Computed values

AlIn<sub>3</sub>As<sub>4</sub> (P-43m) (at the lattice parameters of AlGa<sub>3</sub>As<sub>4</sub>) was studied in LDA, where its calculated direct band gap equals 1.232 eV.
Within RPBE, Y<sub>2</sub>O<sub>3</sub> (yttrium(III) oxide) (R-3c) is found to have a calculated direct band gap of 4.899 eV. As measured, Y2O3 (Ia-3) has a band gap of 5.6 eV (approximate value).
Ca2GeO4 (Pbam) was studied in PBE+D3(BJ), where its calculated direct band gap equals 3.056 eV.
Within HSE06+D3(BJ)-ATM, delafossite ScCuO<sub>2</sub> (R-3m) (shear strain of +2.25% between the [11-20] and [1-100] directions) is found to have a calculated direct band gap of 3.637 eV. In the lab, unstrained ScCuO2 (3-layer polytype, R-3m) shows an optical gap of 3.88 eV (powder, UV-vis absorption spectra).
Within HSE06@PBE, Ba<sub>3</sub>P<sub>4</sub> (Fdd2) (at the lattice parameters of Sr<sub>3</sub>P<sub>4</sub>) is found to have a calculated direct band gap of 0.749 eV.
A two-dimensional crystal of Hf<sub>2</sub>Zr<sub>2</sub>Se<sub>3</sub>S<sub>5</sub> (in-plane strain: +1.5%, biaxial) was studied in PBE, where its calculated direct band gap equals 0.954 eV.
Cd<sub>3</sub>Zn<sub>2</sub>S<sub>3</sub>Se<sub>2</sub> (R3m) (-4.5% [1-100] uniaxial strain, lateral dimensions fixed) was studied in PBEsol, where its calculated direct band gap equals 1.013 eV.
HgCd<sub>3</sub>S<sub>3</sub>Se (P3m1) (at the lattice parameters of HgZn<sub>3</sub>S<sub>3</sub>Se) was studied in HSE06, where its calculated direct band gap equals 1.651 eV.